DFT results

Compound & Space group & Case & Theory & Atomic volume [Å³ per atom] & expt. \\
\hline
Zn₂Al₂S₂Se₃ & P3̄m1, #164 & - & LDA & 20 & - \\
Mg₄ZnS₃Se₂ & Cm, #8 & - & r2SCAN+D4 & 23 & - \\
calcite CaCO3 & R-3c & +2.25% biaxial strain in the (10-10) plane & r²SCAN & 13 & unstrained CaCO3 (R-3c): volume 12.27 Å³/atom (diffraction) \\
InSiS₃ & P3̄1m, #162 & (0001) in-plane biaxial strain of +1% & HSE06+D3 & 23 & - \\
C16 NiZr2 & I4/mcm & - & r²SCAN & 18 & volume 18.32 Å³/atom (diffraction) \\
Ir₂SiGe₃ & Pm, #6 & - & HSE12s & 16 & - \\
Ga₄N₃As & P3m1, #156 & (101̄0) in-plane biaxial strain of +3% & GFN1-xTB (tight binding) & 16 & - \\
LaAuO2 & R-3m & - & r²SCAN & 19 & - \\
rubidium hexafluorohafnate & P3̄m1, #164 & - & r2SCAN-L & 17 & volume 17.43 Å³/atom (diffraction) \\
thorium nitride bromide & P4/nmm, #129 & - & PBEsol & 21 & - \\
Hg₂Pb₂SSeTe₂ & Cmm2, #35 & - & PBEsol & 35 & - \\
RbAu₃S₂ & P3̄m1, #164 & - & SevenNet-0 (machine-learned potential) & 31 & - \\
iridium pernitride & P2₁/c, #14 & (010) in-plane biaxial strain of +2.4% & HISS & 9 & - \\
monoclinic HfO2 & P21/c & at 4 GPa & r²SCAN & 11 & HfO2 (P21/c) at ambient pressure: volume 11.53 Å³/atom (diffraction) \\
InRu₂Al₃ & P4/mmm, #123 & - & LDA & 15 & - \\
GdOH & P4/nmm, #129 & - & PBEsol & 11 & - \\
HfVC & Pmn2₁, #31 & - & r²SCAN & 13 & - \\
TiPtAg & P4/nmm & - & vdW-DF2 & 18 & - \\
MgCdSe₂ & I4̄2d, #122 & - & r²SCAN & 28 & - \\
AgInTeSe & I2₁2₁2₁, #24 & - & r2SCAN+D3(BJ) & 30 & - \\
Au₂ZnGeS₃Te & Cm, #8 & - & optPBE-vdW & 25 & - \\
WSn & P6/mmm & - & PET-OMat-S (machine-learned potential) & 22 & - \\
Zn₂SSe & P3m1, #156 & +1.5% axial strain in the [0001] direction & MACE-MPA-0 (machine-learned potential) & 22 & - \\
SrAlSi & P4/nmm, #129 & - & rev-vdW-DF2 & 24 & - \\